Computed values

orthorhombic ZrTiSi4 in F222
functional: vdW-DF2
volume: 17 A^3/atom

orthorhombic FeAlF5 in Immm
functional: PBEsol
unit cell dimension a: 3.587 Å
unit cell dimension b: 6.200 Å
c: 7.487 Å
crystal density: 3.547 g/cm³
average distance from each atom to its closest neighbor: 1.829 Å
shortest Fe–neighbor distance in the first coordination shell: 1.933 Å
lab value: a = 3.557, b = 6.203, c = 7.429 Å (diffraction, on the paper's own axes)